[LDA] CuAl2-type chromium diantimonide, AFM, alternating (100) planes: net magnetization = 0.0 μB per atom; vs observed: CrSb2 (I4/mcm): saturation moment per atom 0.4 μB (saturation moment)